Calculated properties

With PBE, we obtain for CdMgSe2 (P3m1, #156) a calculated band-gap energy of 1.17 eV. With WC, we obtain for Rh3Hf (Pm-3m, #221) (-2.4% biaxial strain in the (001) plane) a calculated band-gap energy of 0.00 eV. Experiment gives unstrained Rh3Hf (Cu3Au type, Pm-3m) a band gap of 0 eV (a metal, no gap). With LDA, we obtain for Mg2Si (Fm-3m, #225) a calculated band-gap energy of 0.25 eV. As measured, it has a band gap of 0.78 eV (antifluorite, indirect, extrapolated to 0 K, electrical measurements). Calculations on argutite (GeO2) with HSE03 yield a calculated band-gap energy of 3.31 eV. In experiments on GeO2 (P42/mnm), the optical gap is 5.35 eV (rutile, direct-allowed transition). With HSE06@PBE, we obtain for AgNO3 (R-3c, #167) a calculated band-gap energy of 3.23 eV. Calculations on antifluorite K2S with PBEsol yield a calculated band-gap energy of 2.37 eV. Calculations on Li2O (Fm-3m, #225) with GW (G0W0@LDA) yield a calculated band-gap energy of 7.68 eV. Experiment gives it an optical gap of 6.6 eV (optical absorption). Calculations on BN (F-43m) (+1.5% biaxial strain in the (001) plane) with HSE06@PBE yield a calculated band-gap energy of 5.44 eV. In experiments on unstrained BN (zincblende, F-43m), the band gap is 6.4 eV (300 K, indirect). Calculations on GaN (-0.8% biaxial strain in the (11-20) plane) with HSE06@PBE yield a calculated band-gap energy of 3.27 eV. Measurements on unstrained GaN (2H, P63mc) find a band gap of 3.4 eV. Calculations on nickeline (NiAs) (P63/mmc) (+2% biaxial strain in the (11-20) plane, other dimensions held) with PBE yield a calculated band-gap energy of 0.00 eV. As measured, unstrained NiAs (niccolite, P63/mmc) has a band gap of 0 eV (metallic, no gap). With PBE, we obtain for B3 AlP (-1% biaxial strain in the (001) plane) a calculated band-gap energy of 1.54 eV. Measurements on unstrained AlP (F-43m) find a band gap of 2.45 eV (300 K, indirect). With HSE06, we obtain for TiSiC2 (P-4m2, #115) (-2% biaxial strain in the (110) plane) a calculated band-gap energy of 0.99 eV. Calculations on wurtzite ZnS (P63mc) with HSE06@PBE yield a calculated band-gap energy of 3.50 eV. Experiment gives ZnS (P63mc) a band gap of 3.91 eV (2H, 2 K, gap at Gamma). Calculations on KAs4O6Br (P6/mmm) with MS2 yield a calculated band-gap energy of 3.30 eV. Calculations on omeiite (OsAs2) (Pnnm, #58) with B3PW91 yield a calculated band-gap energy of 1.76 eV. When OsAs2 (Pnnm) is measured, the optical gap is 0.9 eV (at 300 K, by optical reflection, on a polycrystal). With GW (G0W0@PBEsol), we obtain for LiF (Fm-3m) (+2% uniaxial strain along [001]) a calculated band-gap energy of 13.41 eV. Experimentally, unstrained LiF (rock salt, Fm-3m) has a band gap of 13.7 eV (mostly low-temperature values). With PBE, we obtain for V2TlS2 (I4/mmm) a calculated band-gap energy of 0.00 eV. Calculations on ZnTe (F-43m) with LDA yield a calculated band-gap energy of 1.31 eV. Experiment gives it a band gap of 2.2 eV (sphalerite). With optB88-vdW, we obtain for AlCuRu2 (Fm-3m, #225) a calculated band-gap energy of 0.00 eV. With GW (G0W0@PBE), we obtain for cubic Li2S a calculated band-gap energy of 5.09 eV. Calculations on MoTiN2 (P-6m2, #187) with PBEsol yield a calculated band-gap energy of 0.00 eV. Calculations on rock-salt NaCl (Fm-3m) (at 4 GPa) with HSE06@PBE yield a calculated band-gap energy of 7.02 eV. In experiments on NaCl (Fm-3m) at ambient pressure, the band gap is 8.6 eV (298 K). With PBEsol, we obtain for InB3N4 (P-43m, #215) (-0.75% biaxial strain in the (001) plane) a calculated band-gap energy of 3.34 eV. With PBEsol, we obtain for NiAsSe (P213, #198) a calculated band-gap energy of 0.00 eV. Calculations on Cs4IBr3 (Im-3m, #229) with PBEsol yield a calculated band-gap energy of 4.10 eV. Calculations on moissanite-6H (SiC) (-0.8% uniaxial strain along [0001]) with GLLB-SC yield a calculated band-gap energy of 3.35 eV. Experiment gives unstrained SiC (6H, P63mc) a band gap of 3.0 eV (298 K). Calculations on PbMg3Se4 (P-43m, #215) with PBE0@PBE yield a calculated band-gap energy of 2.74 eV. Calculations on CuRh (P4/mmm) with PBE yield a calculated band-gap energy of 0.00 eV. Calculations on ScInN2 (P3m1) (+3.6% biaxial strain in the (0001) plane, other dimensions held) with HSE06 yield a calculated band-gap energy of 2.14 eV. With GW (G0W0@PBE), we obtain for NaCl-type SrSe (at 2 GPa) a calculated band-gap energy of 3.34 eV. Experiment gives SrSe (NaCl type, Fm-3m) at ambient pressure an optical gap of 3.73 eV (300 K, absorption edge). With WC, we obtain for AlGa2BN4 (P-42m, #111) a calculated band-gap energy of 2.87 eV. With PBEsol, we obtain for Hf3TaB8 (P6/mmm) a calculated band-gap energy of 0.00 eV.